Simulation summary

AlInMgSe4 (space group I-4) was studied in SevenNet-0 (machine-learned potential) (remark: without LO-TO splitting), where its highest Γ-point phonon frequency equals 328 1/cm.
C7H4BrNS (space group P21) was studied in rVV10, where its GH equals 4.28 GPa, its polycrystalline Young's modulus (Hill) equals 11.53 GPa and its Hill-averaged Poisson ratio equals 0.348.
Within LDA, Mn2FeCoNi2 (space group P3m1) is found to have a magnetization M of 2.02 μ_B/atom.
Within TM, Ir2FeMo (space group Pmmm) (remark: not the ground state) is found to have an E_f of -0.19 eV atom⁻¹.
NiCo10Fe (space group Pmm2) (P = 15 GPa) was studied in PBEsol, where its DOS within ~0.4 eV of EF equals 1.111 states/eV per atom, its spin polarisation of the electronic states near the Fermi level equals -22.13 % and its largest atomic spin magnetic moment equals 2.134 μ_B.
Within r2SCAN+rVV10, S (space group I4/mmm) is found to have a mean atomic volume of 22.0 Å3/atom. Experimentally, S (Fddd) has a volume of 25.32 Å³/atom (diffraction).
Within SCAN, CuAuCs2Te2 (space group C2/m) (in the Rb2AuCuTe2 lattice) is found to have a computed bandgap energy of 1.53 eV.
Within PBEsol, AgSbO2 (space group R-3m) is found to have a lowest ω_opt(Γ) (< 0 if imaginary) of -152.1 1/cm.